Simulation summary

Calculations on ZrZnGa2 in P4/mmm (at a pressure of 1.5 GPa) with HISS (remark: without LO-TO splitting) yield a highest phonon wavenumber at q = 0 (without LO–TO splitting) of 254 cm^-1.
With HSE06 hybrid DFT, we obtain for L12-ordered Au3Cu (strained +1.2% in shear between [110] and [001]) (remark: without LO-TO splitting) a highest phonon wavenumber at q = 0 (without LO–TO splitting) of 156 cm^-1.
With r2SCAN meta-GGA, we obtain for ZrSnO4 in Cmmm (remark: without LO-TO splitting) a highest phonon wavenumber at q = 0 (without LO–TO splitting) of 766 cm^-1.
Calculations on HfIn3N4 in Pm-3m with MACE-MPA-0 (machine-learned potential) (remark: without LO-TO splitting) yield a highest phonon wavenumber at q = 0 (without LO–TO splitting) of 400 cm^-1.
Calculations on FrK3Br4 in Cmmm with PET-MAD-S 1.6 (machine-learned potential) (remark: without LO-TO splitting) yield a highest phonon wavenumber at q = 0 (without LO–TO splitting) of 130 cm^-1.
With DFT (PBEsol), we obtain for CdSn2As2 in R-3m (remark: without LO-TO splitting) a highest phonon wavenumber at q = 0 (without LO–TO splitting) of 177 cm^-1.
Calculations on ScPd5Al4 in P4/mmm with PET-OMat-S (machine-learned potential) (remark: without LO-TO splitting) yield a highest phonon wavenumber at q = 0 (without LO–TO splitting) of 305 cm^-1.
As measured, AgGaS2 (I-42d) has a highest zone-centre phonon of 368.3 cm⁻¹ (E(TO) mode). With PET-OMAD-S (machine-learned potential), we obtain for silver gallium sulfide in Cc (remark: without LO-TO splitting) a highest phonon wavenumber at q = 0 (without LO–TO splitting) of 349 cm^-1.
With PET-OMAD-S (machine-learned potential), we obtain for Y6Al2N in Fm-3m (remark: without LO-TO splitting) a highest phonon wavenumber at q = 0 (without LO–TO splitting) of 403 cm^-1.
Calculations on VNi3Se4 in P-43m with PET-OMat-S (machine-learned potential) (remark: without LO-TO splitting) yield a highest phonon wavenumber at q = 0 (without LO–TO splitting) of 352 cm^-1.
Calculations on SrZn2GaSi in I4mm with PET-OMat-S (machine-learned potential) (remark: without LO-TO splitting) yield a highest phonon wavenumber at q = 0 (without LO–TO splitting) of 293 cm^-1.
Calculations on Sc2RuCo in Fm-3m with r2SCAN meta-GGA (remark: without LO-TO splitting) yield a highest phonon wavenumber at q = 0 (without LO–TO splitting) of 276 cm^-1.
With r2SCAN meta-GGA, we obtain for Ca2MgAsSb in Cmc2_1 (remark: without LO-TO splitting) a highest phonon wavenumber at q = 0 (without LO–TO splitting) of 282 cm^-1.
Calculations on MoRhP in P-62m with DFT (PBEsol) (remark: without LO-TO splitting) yield a highest phonon wavenumber at q = 0 (without LO–TO splitting) of 454 cm^-1.
Calculations on antiperovskite Mg3NAs in Pm-3m with DFT (PBEsol) (remark: without LO-TO splitting) yield a highest phonon wavenumber at q = 0 (without LO–TO splitting) of 550 cm^-1.
Calculations on KSr2O6I in R-3 (under biaxial strain of +1.5% in the (11-20) plane) with r2SCAN meta-GGA (remark: doubtful: the cells may differ in a second way, such as a distortion that only some of them made, so their differences needn't come from the stated change; without LO-TO splitting) yield a highest phonon wavenumber at q = 0 (without LO–TO splitting) of 713 cm^-1.
Calculations on ZrGa2Al3 in P-4m2 with r2SCAN meta-GGA (remark: without LO-TO splitting) yield a highest phonon wavenumber at q = 0 (without LO–TO splitting) of 323 cm^-1.
With HSE06 hybrid DFT, we obtain for ordered GaP0.2As0.8 in I-4 (remark: without LO-TO splitting) a highest phonon wavenumber at q = 0 (without LO–TO splitting) of 356 cm^-1.
With DFT-LDA, we obtain for Mn2B2Si in Cmmm (remark: without LO-TO splitting) a highest phonon wavenumber at q = 0 (without LO–TO splitting) of 974 cm^-1.
With SevenNet-l3i5 (machine-learned potential), we obtain for CaMgPH in R-3m (remark: without LO-TO splitting) a highest phonon wavenumber at q = 0 (without LO–TO splitting) of 1091 cm^-1.
Calculations on HHgOF in Pnma with r2SCAN meta-GGA (remark: without LO-TO splitting) yield a highest phonon wavenumber at q = 0 (without LO–TO splitting) of 3461 cm^-1.
With DFT (PBEsol), we obtain for Ca2ScAgO4 in P4/mmm (remark: without LO-TO splitting) a highest phonon wavenumber at q = 0 (without LO–TO splitting) of 729 cm^-1.
Calculations on LaCdSi in P6_3/mmc with DFT (PBEsol) (remark: without LO-TO splitting) yield a highest phonon wavenumber at q = 0 (without LO–TO splitting) of 306 cm^-1.
With HSE06 hybrid DFT, we obtain for Cu2PbGeCl6 in R-3 (remark: doubtful: the cell's symmetry or starting geometry may have kept it from a lower structure; without LO-TO splitting) a highest phonon wavenumber at q = 0 (without LO–TO splitting) of 243 cm^-1.
Calculations on CuMnAs in P4/nmm with CHGNet 0.3.0 (machine-learned potential) (remark: not the ground state; without LO-TO splitting) yield a highest phonon wavenumber at q = 0 (without LO–TO splitting) of 187 cm^-1.
Calculations on Pd3Cd2 in I4/mmm with HSE06 hybrid DFT (remark: without LO-TO splitting) yield a highest phonon wavenumber at q = 0 (without LO–TO splitting) of 183 cm^-1.
Calculations on CrSnO4 in P2_13 with DFT (PBEsol) (remark: without LO-TO splitting) yield a highest phonon wavenumber at q = 0 (without LO–TO splitting) of 910 cm^-1.
With PBEsol+SOC, we obtain for Mg2BN2I in C2/c (remark: without LO-TO splitting) a highest phonon wavenumber at q = 0 (without LO–TO splitting) of 1694 cm^-1.
With SevenNet-l3i5 (machine-learned potential), we obtain for Rb2PdF5 in P4/mmm (under biaxial strain of +1.2% in the (100) plane) (remark: without LO-TO splitting) a highest phonon wavenumber at q = 0 (without LO–TO splitting) of 492 cm^-1.
With HSE06 hybrid DFT, we obtain for IrGe2 in Pnnm (remark: without LO-TO splitting) a highest phonon wavenumber at q = 0 (without LO–TO splitting) of 275 cm^-1.
With PET-OMAD-S (machine-learned potential), we obtain for Ir3Pb2Al in P4/mmm (remark: without LO-TO splitting) a highest phonon wavenumber at q = 0 (without LO–TO splitting) of 339 cm^-1.
With r2SCAN meta-GGA, we obtain for LiLa2AuO2Te2 in P-4m2 (under biaxial strain of +1.5% in the (001) plane) (remark: without LO-TO splitting) a highest phonon wavenumber at q = 0 (without LO–TO splitting) of 398 cm^-1.